Simulation summary

According to DFT (PBEsol), In2GaAlN4 (P3m1) (P3m1 order with 30% unlike pairs) has a volume of 13.2 Å³ per atom.
According to PET-OMat-S+D3(BJ) (machine-learned potential), Sn₄S₇Se (P3m1) (uniaxial [0001] strain of +4.5%, laterally clamped) has an energy relative to the unstrained cell of 3.568 meV/atom and a uniaxial stress, positive in tension of 1.129 GPa.
At the r²SCAN+rVV10 level, Pd4Sn2Si3 (Amm2) shows a computed band gap of 0.00 eV.
At the BLYP level, Nb₂MoVO₈ (Pm) (uniaxial [100] strain of +2%, laterally clamped) shows a net moment of 0.15 μB per atom.
According to PET-OMat-S (machine-learned potential), Fe₆PdNi (P4/mmm) has a volume of 12.2 Å³ per atom.
According to r2SCAN meta-GGA, In3AlP4 (P-43m) has a volume of 24.3 Å³ per atom.
At the DFT (PBE) level, Lu₄CoGe₁₂ (Im3̄m) shows a volume of 19.1 Å³ per atom.
According to DFT (PBEsol), Zr2TaNb2N5 (R3m) (-2.25% biaxial strain in the (0001) plane, other dimensions held) has a mean distance to the nearest neighbour of 2.174 Å, a shortest distance from Nb to its first shell of neighbours of 2.164 Å and a longest distance from Nb to its first shell of neighbours of 2.192 Å.
According to PBE+D3(BJ), HgCuBr₂ (P4̄m2) has a lowest optical phonon at the zone centre (negative if imaginary) of -74.19 cm⁻¹.
According to r2SCAN meta-GGA, BaCl₂ (Pnma) (lattice parameters set to BaBr₂ values) has a computed smallest direct gap of 5.762 eV.
At the DFT (PBE) level, PrMn₃NiC (P6/mmm) (remark: 4f levels left out) shows a computed gap between filled and empty bands at the mesh's k-points, which can be wider than the band gap (0 if under 0.1 eV) of 0.00 eV.
At the GW (G0W0 from PBE) level, Mg₂SSe (P4̄m2) (uniaxially strained by -1.6% along [001]) shows a computed smallest direct gap of 4.308 eV.
According to r2SCAN meta-GGA, CrVO₄ (Cmmm) (remark: doubtful: it includes the strain energy of another functional's geometry) has an energy of formation of -2.46 eV per atom.
According to SevenNet-l3i5 (machine-learned potential), NbIr₃ (Pm3̄m) has a bulk modulus of 311 GPa.
According to DFT (PBE), rocksalt BeS has an energy of formation of -0.50 eV per atom. When BeS (zincblende, F-43m) is measured, the formation enthalpy is -56 kcal/mol (298.15 K, solution calorimetry).
At the r2SCAN meta-GGA level, MnS (R-3m) shows a computed band gap of 1.70 eV.
At the DFT-LDA level, GeBi₂Sb₂Te₇ (P3̄m1) (remark: doubtful: the gap is so narrow that the bands may be inverted) shows a hole mass (harmonic mean over directions) of 0.043 m_e.
According to SevenNet-0 (machine-learned potential), face-centered cubic Co has a shear modulus (Hill average) of 56.42 GPa, a Young's modulus (Hill average) of 146.7 GPa, an elastic constant C11 of 168.6 GPa, an elastic constant C12 of 99.51 GPa, an elastic constant C44 of 78.39 GPa and a Poisson's ratio (Hill average) of 0.300. Experimentally, Co (Fm-3m) has a Young's modulus of 199.7 GPa (β (fcc), 298 K), a C11 of 225 GPa (298 K), a C12 of 160 GPa (298 K), a C44 of 92 GPa (298 K) and a Poisson's ratio of 0.337 (β (fcc), 298 K). Experimentally, Co (P63/mmc) has a shear modulus of 76.8 GPa (single crystal, Voigt-Reuss average of measured single-crystal constants).
According to DFT (PBEsol), PO₂ (Fm3̄m) has a density of states at the Fermi level of 0.357 states/eV per atom and a mean Fermi velocity of 5.167 10⁵ m/s.
At the rigid-ion Morse (force field) level, GeSi2O6 (C222) (+2% uniaxial strain along [001]) shows an energy relative to the unstrained cell of 1.654 meV/atom and a uniaxial stress, positive in tension of 1.837 GPa.
According to r2SCAN meta-GGA, Mg3Zn5O8 (Pm) (+2% uniaxial strain along [001], other dimensions held) has a mean distance to the nearest neighbour of 1.981 Å, a shortest distance from O to its first shell of neighbours of 1.967 Å and a longest distance from O to its first shell of neighbours of 2.004 Å.
According to MACE-MPA-0 (machine-learned potential), Al (Im-3m) has a volume of 16.8 Å³ per atom. As measured, Al (Fm-3m) has a volume of 16.41 Å³/atom (diffraction).
According to SCAN, InGa₃O₆ (Cm) (remark: doubtful: it includes the strain energy of another functional's geometry) has an energy of formation of -2.01 eV per atom.
At the WC level, spinel CdAl₂O₄ (Fd3̄m) shows a computed smallest direct gap of 2.724 eV.